A sheet of SnAt2 was studied in r²SCAN, where its calculated direct gap Eg,dir equals 2.309 eV.
Within r²SCAN, ordered Mo1.5W1.5Ge (R-3) (m/n superlattice, m = 2, n = 2) is found to have an E_f of 0.0 eV/atom.
Within PET-OMat-S (machine-learned potential), MoNi3Pd4 (P-4m2) is found to have a mean atomic volume of 14 Å³ per atom.
Within SCAN+rVV10, Fe4Ti2SiGe (P4/nmm) (m/n superlattice, m = 2, n = 2) (remark: doubtful) is found to have a me* of 1.71 m0.
Within MACE-MPA-0 (machine-learned potential), ScInO3 (R3c) is found to have a stiffness matrix element C44 of 70.87 GPa, a maximum zone-centre vibrational frequency of the computational cell of 605.9 1/cm, a Voigt-Reuss-Hill Poisson ratio ν_VRH of 0.308, a longitudinal sound speed in the polycrystalline material of 6.857 km/s, a transverse acoustic velocity vT in polycrystalline form of 3.614 km/s and an elastic-constant Debye temperature TD of 516.6 K.
Within PBEsol, Sc4AuCuAgCd (R3m) (m/n superlattice, m = 1, n = 1) is found to have an E_f of -0.4 eV/atom.
Within MACE-MPA-0 (machine-learned potential), Hf2Ti2PdCu (Cmmm) (m/n superlattice, m = 1, n = 1) is found to have an E_f of -0.3 eV/atom.
Within LDA, Pt2Ni (I4/mmm) is found to have a mean atomic volume of 13 Å³ per atom.
Ti2Pt (I4/mmm) was studied in r²SCAN, where its mean atomic volume equals 16 Å³ per atom.
Within MACE-MPA-0 (machine-learned potential), Mo2AsP (Pmm2) (1 + 1 superlattice) is found to have a polycrystalline shear modulus in the Voigt-Reuss-Hill approximation of 122.5 GPa, a Young's modulus E in the Hill approximation of 308.4 GPa, a Voigt-Reuss-Hill Poisson ratio ν_VRH of 0.258, a longitudinal sound speed in the polycrystalline material of 6.751 km/s, a transverse acoustic velocity vT in polycrystalline form of 3.854 km/s and an elastic-constant Debye temperature TD of 517.2 K.
Within TPSS, a sheet of PbAt2 is found to have a calculated E_gap of 2.1 eV.
MoAsP (Pmc21) (m/n superlattice, m = 1, n = 1) was studied in r²SCAN+D3(BJ), where its mean atomic volume equals 16 Å³ per atom.
Within TASK, YLuAg2Te4 (P-3m1) (m/n superlattice, m = 1, n = 1) is found to have a me* of 0.58 m0.
Within PBEsol, TiRu2 (Cmmm) is found to have an E_f of -0.3 eV/atom.
Co3Al (Fm-3m) was studied in PBEsol, where its magnetic moment equals 1.0 μ_B/atom.
Au2InSn (P-6m2) (m/n superlattice, m = 1, n = 1) was studied in r²SCAN, where its electronic density of states near the Fermi level (within about 0.4 eV) equals 0.312 states/eV per atom, its polycrystalline shear modulus in the Voigt-Reuss-Hill approximation equals 22.69 GPa, its Young's modulus E in the Hill approximation equals 62.68 GPa, its Voigt-Reuss-Hill Poisson ratio ν_VRH equals 0.381, its longitudinal sound speed in the polycrystalline material equals 3.190 km/s and its transverse acoustic velocity vT in polycrystalline form equals 1.399 km/s.
Within r²SCAN+SOC, FeCoC (P2/m) (m/n superlattice, m = 1, n = 1) is found to have an electronic density of states near the Fermi level (within about 0.4 eV) of 0.786 states/eV per atom, a highest spin magnetic moment among all atomic sites of 2.028 μ_B and a largest magnitude of the atomic orbital moment μL of 0.031 μ_B.
TaWRu4In2 (P-3m1) (3 + 3 superlattice) was studied in PBEsol, where its mean atomic volume equals 15 Å³ per atom.
NaSrHgBi (F-43m) was studied in RPA@r²SCAN, where its E_f equals -0.7 eV/atom.
Within PBEsol, MoNi3 (Pm-3m) is found to have a bulk modulus of 246 GPa.
Within PBEsol, CoNi (P4/nmm) is found to have a magnetic moment of 1.1 μ_B/atom. In the lab, CoNi (alloy, Fm-3m) shows a saturation moment per atom of 1.235 μB (magnetic induction).
Within PET-OMat-S (machine-learned potential), Hf2NiCu3Ga2 (P3m1) is found to have a bulk modulus of 136 GPa.
NaTmSe2 (R-3m) was studied in MACE-MPA-0 (machine-learned potential), where its stiffness matrix element C44 equals 19.76 GPa, its maximum zone-centre vibrational frequency of the computational cell equals 179.9 1/cm, its Voigt-Reuss-Hill Poisson ratio ν_VRH equals 0.231, its longitudinal sound speed in the polycrystalline material equals 3.525 km/s, its transverse acoustic velocity vT in polycrystalline form equals 2.086 km/s and its elastic-constant Debye temperature TD equals 233.7 K.
Within r²SCAN, Y4CdPdAg2 (P4/nmm) (m/n superlattice, m = 2, n = 2) is found to have a mean atomic volume of 24 Å³ per atom.